Calculated properties

## PdSe2 (palladium diselenide) [No. 205]
r2SCAN meta-GGA results
single-crystal elastic constant C11: 97.2 GPa
single-crystal elastic constant C12: 88.1 GPa
single-crystal elastic constant C44: 27.5 GPa

## CaMgSi2O6 (calcium magnesium metasilicate) [No. 15]
r2SCAN shifted to the HSE06 gap results
refractive index at 589 nm in a direction 4° from the a axis: 1.60
index of refraction along b at a wavelength of 589 nm: 1.61
n (λ = 589 nm, E nearly ⊥ ab): 1.62
lab value: refractive index = 1.66 (powder, white light)

## PdCs3F5 [No. 127]
r2SCAN meta-GGA results
volume: 22.9 Å³/atom

## Hf4IrAu [P4/mmm]
r2SCAN meta-GGA results
optical reflectivity R at 450 nm: 49 %
optical reflectivity R at 550 nm: 52 %
optical reflectivity R at 633 nm: 52 %
optical reflectivity R at 650 nm: 51 %

## AlGa2Sc5 [No. 140]
r2SCAN meta-GGA results
abs(CQ) for Al: 1.80 MHz
maximum aluminum nuclear quadrupole resonance (NQR) frequency: 0.539 MHz

## KTi(CO3)(PO4) [P21]
r2SCAN meta-GGA results
average electron effective mass: 18.00 m0

## ZnMg5O6 [No. 12]
r2SCAN shifted to the HSE06 gap results
RI (long-wavelength limit): 1.74
ε∞: 3.03
refractive index at a wavelength of 589 nm: 1.76
birefringence Δn at long wavelengths: 0.001
birefringence Δn at 589 nm: 0.001
Abbe's number: 59

## CaLa2S4 (calcium lanthanum sulfide) [No. 62]
r2SCAN+rVV10 results
nearest-neighbour La–S distance: 2.83 angstrom
nearest-neighbour Ca–S distance: 2.91 angstrom

## PuAgTe2 [No. 113]
r2SCAN+rVV10 results
in-plane (ab) hole effective mass: 1.0 m0
hole effective mass along c: 0.71 m0

## Rb2NpO2Br4 [C2/m]
r2SCAN+rVV10 results
average electron effective mass: 44.00 m0

## Fe4Cs7F15 [No. 14]
r2SCAN+U results
mean Bader atomic volume of cesium: 34.3 Å³
mean Bader atomic volume of iron: 9.6 Å³
mean Bader atomic volume of fluorine: 15.3 Å³

## NbAlB3 [Cmcm]
r2SCAN meta-GGA results
K0: 231 GPa

## LaSnF7 [P21/c]
r2SCAN meta-GGA results
Sn 5p PDOS per atom integrated over occupied states: 0.6
barycentre of the filled part of the Sn 5p band referenced to the valence band edge Ev: -3.08 eV
F 2p PDOS per atom integrated over occupied states: 5.6
barycentre of the filled part of the F 2p band referenced to the valence band edge Ev: -1.31 eV

## WSrLiF8 [No. 82]
r2SCAN+U results
distance to the convex hull: 11 meV/atom
ρ_calc: 4.94 g/cc

## Co(NO3)2·2H2O [P21/c]
r2SCAN+U+rVV10 results
average net Bader charge per Co atom: 1.49 e
average net Bader charge per N atom: 0.91 e
average net Bader charge per H atom: 0.64 e
average net Bader charge per O atom: -0.73 e

## Sr3Au4In2 [C2/m]
r2SCAN meta-GGA results
Au 5d PDOS per atom integrated over occupied states: 9.8
barycentre of the filled part of the Au 5d band referenced to the Fermi energy: -4.60 eV
In 5s PDOS per atom integrated over occupied states: 1.6
barycentre of the filled part of the In 5s band referenced to the Fermi energy: -5.34 eV
In 5p PDOS per atom integrated over occupied states: 2.6
barycentre of the filled part of the In 5p band referenced to the Fermi energy: -2.39 eV